Calculated properties

Crystal & Symmetry & Case & lab value & Method & Result \\
\hline
TaNbAl6 & C2/m & (010) surface, 5.8 Å film & - & PBE & surface energy γ 2.00 J m⁻² \\
C3Nb2Ta2 & R3m, no. 160 & - & - & PBEsol & average DOS within approximately ±0.2 eV of the Fermi level 0.332 states/eV per atom; Hill shear modulus 152.6 GPa; Young's modulus (Voigt–Reuss–Hill average) 388.1 GPa; c11 521.6 GPa; c12 165.2 GPa; c13 166.4 GPa \\
(001)-oriented MgPb surface & C2/m, no. 12 & 16.1 Å film & - & r2SCAN+rVV10 & E_vac − E_F 4.07 eV \\
2H-S2Sn & - & 2D slab, 3 layers & - & PBE+D3(BJ) & cleaving energy 0.34 J m⁻² \\
MoSSe & Imm2 & sheet, 2 layers & - & SCAN & harmonic mean of the directional hole effective masses 1.141 m0 \\
(100)-oriented ordered Si0.5Sn0.5 surface & Pmma, no. 51 & 12.4 Å film, hydrogen-capped & - & HSE06 & theoretical direct band gap 1.492 eV \\
gamma-GaSe & - & 2D slab, 1 layer & GaSe (R3m): band gap = 2.3 eV (film, doped, 3 layers, 77 K, Scanning tunnelling spectroscopy) & r2SCAN+D3(BJ) & theoretical electronic band gap 2.56 eV \\
wurtzite CdTe & P63mc & - & a = 4.57, c = 7.47 Å (hexagonal) & r2SCAN & a-axis lattice constant 4.632 Å; c lattice constant 7.596 Å \\